DFT results

ordered CoGe0.5Si0.5 [P21] by SevenNet-l3i5 (machine-learned potential) → mean atomic volume 12 Å^3/atom
Ag5CuSn2 [Pmm2], +3% equibiaxial strain in (001), other strain components zero by MACE-MPA-0 (machine-learned potential) → strain energy per atom 13.57 meV/atom, ⟨σ∥⟩ (tension positive) 3.571 GPa
Ni4Pt2Si3 [Amm2], under uniaxial strain of +0.5% in the [010] direction by PBE → largest Pt–ligand distance in the first coordination shell 2.435 Å, ⟨ε⊥⟩ -0.228 %
As2S3 [P-1], under uniaxial strain of -1.5% in the [100] direction by PBE+D3(BJ) → lattice parameter a 5.721 Å, unit-cell parameter b 8.621 Å, lattice parameter c 9.975 Å, D_calc 3.473 g/cc, mean nearest-neighbor separation 2.281 Å, shortest S–neighbor distance in the first coordination shell 2.272 Å [lab value: As2S3 (P-1): a = 5.758, b = 8.717, c = 10.268 Å (single crystal, single-crystal X-ray diffraction, on the paper's own axes); unstrained As2S3 (phase not stated): density = 3.48 g/cm³ (specific gravity relative to water)]
Sc4HfGeSi2O14 [Cm] by MACE-MPA-0 (machine-learned potential) → lowest zone-center optical phonon frequency (negative if imaginary) 38.27 1/cm
Ga3SbAs2 [P3m1] by PBEsol (remark: without LO-TO splitting) → highest phonon wavenumber at q = 0 (without LO–TO splitting) 257 1/cm
MnO [P42/mmc] by PET-OMat-S (machine-learned potential) (remark: not the ground state) → mean atomic volume 14 Å^3/atom [lab value: MnO (Fm-3m): volume = 10.96 Å³/atom (diffraction)]
Pd2Au [Immm], +2.25% shear strain between [100] and [010] by EAM (force field) → strain energy per atom 1.396 meV/atom, shear stress component 1.289 GPa
monoclinic AlNbO4, under uniaxial strain of +2.4% in the [100] direction by MACE-MPA-0 (machine-learned potential) → strain energy per atom 3.805 meV/atom, σ (uniaxial, tension positive) 4.068 GPa
Mn3OF5 [P-1], +1.5% biaxial strain in the (001) plane by PBEsol (remark: not the ground state) → density of states within about 0.4 eV of the Fermi energy 0.182 states/eV per atom, spin polarization near the Fermi level 99.87 %, largest local spin magnetic moment μ_spin 4.107 μB, strain energy per atom 2.677 meV/atom, ⟨σ∥⟩ (tension positive) 2.345 GPa
In2Ga2AlSb5 [C222] by PET-OMAD-S (machine-learned potential) → longitudinal wave speed cL in a polycrystal 3.731 km s⁻¹, polycrystalline shear wave velocity 2.075 km s⁻¹, Debye temperature from elastic constants 219.0 K
CoSnS3 [R3c], FM ordering by PBEsol → largest local spin magnetic moment μ_spin 0.761 μB